Crystal & Symmetry & Case & Functional & Remark & Highest Γ-point phonon frequency [1/cm] & observed \\
\hline
2H-SiC & - & uniaxial strain ∥ [11̄00]: -0.8% & DFT (PBEsol) & without LO-TO splitting & 831 & unstrained SiC (3-layer polytype, F-43m): highest zone-centre phonon = 795 cm⁻¹ (Raman) \\
ZrNbAl4 & F-43m & - & MACE-MPA-0 (machine-learned potential) & without LO-TO splitting & 488 & - \\
Ta3Tl & P4/mmm & at 4.5 GPa & DFT (PBEsol) & without LO-TO splitting & 189 & - \\
ordered Sr₂Si₀.₅Ge₀.₅O₄ & F222 & strained +1.5% in shear between [100] and [001] & DFT (PBEsol) & without LO-TO splitting & 862 & - \\
SrGaP & P3m1 & - & PET-OMat-S+D3(BJ) (machine-learned potential) & without LO-TO splitting & 261 & - \\
MgYScPt₂ & I4̄m2 & (001) biaxial strain, ε = +1.5% & hybrid DFT (HSE06) & without LO-TO splitting & 334 & - \\
FrPdO₂ & Cmcm & - & PET-MAD-S 1.6 (machine-learned potential) & without LO-TO splitting & 594 & - \\
CsCaCO₃F & P6̄m2 & lattice fixed to that of CsSrCO₃F & r2SCAN+D4 & without LO-TO splitting & 1446 & - \\